Computed values

Task: estimate the GGA-PBEsol result for Mg2NbZr3C2 in P3m1.
Answer: formation energy -0.45 eV/atom

Q: What does r²SCAN give for Ni4In5 in I4/mmm (remark: doubtful: the cell is unstable against strain in DFT)?
A: The elastic constant C11 is 150.2 GPa, the elastic constant C12 is 84.90 GPa, the elastic constant C13 is 83.94 GPa, the elastic constant C33 is 137.2 GPa and the elastic constant C44 is -25.34 GPa.

Task: estimate the r2SCAN+D4 result for CdMgLi2F6 in P4/mmm (remark: doubtful: it includes the strain energy of another functional's geometry).
Answer: formation energy -2.83 eV/atom

Task: estimate the rVV10 result for RnF3 in P21/c.
Answer: volume 18.9 Å³/atom

Q: What does SCAN give for TiGeO4 in P21/c?
A: The hole mass (harmonic mean over directions) is 1.665 m_e.

Task: estimate the rev-vdW-DF2 result for Pt2Hf2S3Se5 in P3m1 (+2% uniaxial deformation along [1-100]).
Answer: energy relative to the unstrained cell 3.276 meV/atom and uniaxial stress, positive in tension 2.403 GPa

Q: What does MACE-MPA-0 (machine-learned potential) give for Al3MnNi2Y3 in P-62m ((0001) plane strained biaxially by -1.5%)?
A: The energy relative to the unstrained cell is 1.759 meV/atom and the mean in-plane stress, positive in tension is -1.013 GPa.

Task: estimate the DD-PBE0 result for Sc2GeO4 in Fd-3m (under 4 GPa).
Answer: theoretical smallest direct gap 3.624 eV

Q: What does r²SCAN give for Al2Ga2Lu3N7 in R3m?
A: The volume is 10.8 Å³/atom.

Task: estimate the r²SCAN result for body-centered cubic silver phosphate ((001) plane strained biaxially by +0.75%).
Answer: volume 13.7 Å³/atom
When unstrained Ag3PO4 (P-43n) is measured, the volume is 13.68 Å³/atom (diffraction).

Q: What does revTPSS give for Sn2In3Ni4Sb in P3m1 (in the unit cell of Pd4In3Sn2Sb)?
A: The theoretical band gap is 0.00 eV.

Task: estimate the HSE06+D3 result for CH4N2S in Pmc21 (at 4 GPa).
Answer: lattice constant a 8.056 Å, lattice constant b 5.297 Å, lattice constant c 6.635 Å, density 1.786 g/cm³, mean distance to the nearest neighbour 1.136 Å and shortest distance from N to its first shell of neighbours 1.009 Å
In experiments on CH4N2S (Pmc21), a = 8.519 Å (123 K, diffraction, on the paper's own axes).